Calculated properties

Task: estimate the HSE06 result for Al1 Hg2 Na1 O4 (P2/c, no. 13).
Answer: calculated energy band gap 3.07 eV

Task: estimate the r2SCAN result for Cu1 K2 Se4 V1 (Fddd, no. 70).
Answer: average volume per atom 27.9 Å³/atom
Measurements on it find a volume of 27.39 Å³/atom (293 K, diffraction).

Q: What does r2SCAN give for N15 Ti16 (P4/mmm, no. 123)?
A: The E_f is -1.91 eV per atom.

Q: What does r2SCAN give for As4 Hf3 Si2 (Pmmn, no. 59)?
A: The bulk modulus B0 is 128 GPa.